Simulation summary

Formula & Symmetry & Method & Volume [Å³/atom] & observed \\
\hline
Al4BaZn4 & #216 & DFT (r2SCAN) & 19.9 & - \\
strontium dioxide & #15 & hybrid DFT (HSE06) & 14.7 & SrO2 (I4/mmm): volume 13.76 Å³/atom (diffraction) \\
Cu3Mg2Ni & #166 & DFT (r2SCAN) & 13.7 & - \\
AsCdNa & #62 & DFT (r2SCAN) & 22.7 & volume 22.71 Å³/atom (diffraction) \\
rubidium tetrafluoroaluminate & #88 & DFT (PBE) & 18.6 & RbAlF4 (P4/mbm): volume 13.84 Å³/atom (diffraction) \\
W3Os & Pm-3n & DFT (PBE) & 15.8 & - \\
NbRbS3 & #186 & HSEsol & 25.9 & - \\
Be4SiN4 & P-43m & DFT (PBE) & 7.4 & - \\
Co4Mn4P3Si & #6 & DFT (r2SCAN) & 11.5 & - \\
CoGeRh2 & #139 & DFT (r2SCAN) & 13.2 & - \\
Ag2IBr & Pna21 & r2SCAN+rVV10 & 32.0 & - \\
alpha-silver vanadium trioxide & - & DFT (r2SCAN) & 14.4 & volume 14.08 Å³/atom (diffraction) \\
Rh3SiY2 & #166 & DFT (r2SCAN) & 17.2 & - \\
BaO8S2Sn & #5 & DFT (PBE) & 15.6 & - \\
half-Heusler InLiSn & #216 & DFT (PBE) & 26.1 & volume 24.80 Å³/atom (diffraction) \\
Cs4Cu3O12Se4 & #2 & r2SCAN+rVV10 & 20.5 & - \\
F4FeLi & #113 & r2SCAN+U & 11.0 & - \\
Ge2HoNbRu4 & #141 & DFT (PBE) & 15.6 & - \\
LiSr4B3N6 & Im-3m & DFT (PBE) & 15.0 & volume 14.80 Å³/atom (diffraction) \\
BaO8P2V & #12 & r2SCAN+rVV10 & 13.3 & - \\
Be5MgN4 & #11 & DFT (PBE) & 7.4 & - \\
Au4FO8Rb5 & #47 & DFT (r2SCAN) & 17.4 & - \\
CoMgZn & #74 & DFT (r2SCAN) & 14.4 & - \\
AcRbS2 & #166 & DFT (PBE) & 33.4 & - \\
AlBeCrO4 & #62 & r2SCAN+U & 8.6 & - \\
Cu2Si2Zr & #139 & r2SCAN+rVV10 & 14.1 & - \\
AgTl3 & #221 & DFT (r2SCAN) & 26.5 & - \\
F5HgNa3 & #65 & DFT (r2SCAN) & 13.9 & - \\
Li3P6Ru6Zn2 & #139 & DFT (r2SCAN) & 14.7 & - \\
In3Li2NdPt3 & #38 & DFT (r2SCAN) & 20.8 & - \\
CrNiRh & #63 & DFT (r2SCAN) & 12.8 & - \\
Ge5Pt3Y2 & #72 & DFT (r2SCAN) & 18.6 & - \\